DFT results

compound, space group, functional, volume [Å³ per atom], experiment
cubic CoSe2, Pa-3, BEEF-vdW, 17, volume = 16.76 Å³/atom (diffraction)